Q: What does PBE+D3 give for a (1 0 0)-oriented surface of Ga2Al3P2As3 (Imm2) (4.0 Å film) (remark: doubtful: it includes the strain energy of another functional's geometry)?
A: The surface energy is 0.79 J/m2.

Task: estimate the PBE+D3(BJ) result for Ga2SeS (C2/m).
Answer: volume 23.2 Å³/atom

Task: estimate the r2SCAN+rVV10 result for a (001)-oriented film of MnP (about 9 Å thick) (remark: doubtful: a missing or small moment may come from starting with too little spin, or none).
Answer: work function 5.14 eV

Task: estimate the GGA-PBE result for C40 TaSi2 (P6422).
Answer: calculated band gap 0.00 eV
In experiments on it, the band gap is 0 eV (a metal, no gap).

Q: What does PET-OMat-S (machine-learned potential) give for VNbN2 (P-6m2)?
A: The formation energy is -1.12 eV/atom.

Q: What does r²SCAN give for Co_Cu in LaCu2Si2 (I4/mmm) (1 in 10)?
A: The density of states within about 0.4 eV of the Fermi level is 0.343 states/eV per atom.

Q: What does GGA-PBE give for Sr3ZrNb2O9 (P-3m1)?
A: The density is 5.503 g/cm³, the mean distance to the nearest neighbour is 2.205 Å, the lattice constant a is 5.797 Å, the lattice constant c is 7.090 Å, the mean distance from Nb to its 6 nearest neighbours is 2.028 Å and the mean distance from Zr to its 6 nearest neighbours is 2.091 Å.

Task: estimate the r2SCAN+SOC result for Hf_Ta in TaN (P-6m2) (under -2.4% of biaxial strain in the (0001) plane, 12.5% Hf).
Answer: density of states within about 0.4 eV of the Fermi level 0.209 states/eV per atom

Task: estimate the LDA result for a 2D slab of TiSnSe4 (P2/m) (2 layers).
Answer: work function 5.98 eV

Q: What does rev-vdW-DF2 give for a sheet of Sb3GaSe4Te2 (Cm) (1 layer) (remark: doubtful)?
A: The electron affinity is 4.92 eV.

Q: What does GGA-PBEsol give for a (0 0 1)-oriented surface of GeSi3 (P2/m) (6.8 Å film, hydrogen-capped)?
A: The electron affinity is 3.64 eV.

Q: What does GGA-PBEsol give for TaPtSi2 (Pmn21)?
A: The density of states within about 0.2 eV of the Fermi level is 0.648 states/eV per atom.

Task: estimate the GGA-PBEsol result for the (0001) surface of 4H-Ag (P63/mmc) (4.7 Å film).
Answer: surface energy 1.01 J/m2
As measured, Ag (Fm-3m) has a mean surface energy of 1.14 J/m².

Task: estimate the GGA-PBE result for a (0 1 0)-oriented surface of BiSeCl (Pnma) (8.3 Å film).
Answer: ionization potential 5.91 eV

Q: What does PBE+D3(BJ) give for V_Mo× (site 1 of 2) in Ta2Mo2SSe7 (P3m1) (36-atom cell)?
A: The density of states within about 0.4 eV of the Fermi level is 0.631 states/eV per atom.

Q: What does PET-OMat-S (machine-learned potential) give for Ga_Hg in HgTi3 (Pm-3m) (1 in 8)?
A: The substitution energy is -1.15 eV.

Task: estimate the PET-MAD-S 1.6 (machine-learned potential) result for CdSb4 (P21/c).
Answer: lowest optical phonon at the zone centre (negative if imaginary) 25.17 cm⁻¹

Task: estimate the GGA-PBEsol result for a (1 0 1)-oriented surface of CoNiSi4 (P4/mmm) (9.2 Å film).
Answer: work function 5.08 eV

Task: estimate the SCAN result for V_N× (next to 3 Hf and 2 Mo) in HfMoN2 (P-6m2) (32-atom cell).
Answer: density of states within about 0.4 eV of the Fermi level 0.429 states/eV per atom

Q: What does HSE give for a (010)-oriented film of CaMgSi (about 9 Å thick)?
A: The calculated smallest direct gap is 0.735 eV.

Q: What does rigid-ion Morse (force field) give for ZrTiSnSiO8 (I-4m2)?
A: The volume is 12.0 Å³/atom.

Task: estimate the GGA-PBE result for N_C in cubic TiC (1 in 27).
Answer: density of states within about 0.4 eV of the Fermi level 0.160 states/eV per atom

Q: What does PET-OMat-S (machine-learned potential) give for In3Ga2AsSb4 (R3m)?
A: The elastic constant C44 is 19.17 GPa.

Q: What does PBE+D3(BJ) give for a 2D slab of As4S3Se3 (Cm) (2 layers) (remark: doubtful)?
A: The ionization potential is 5.32 eV.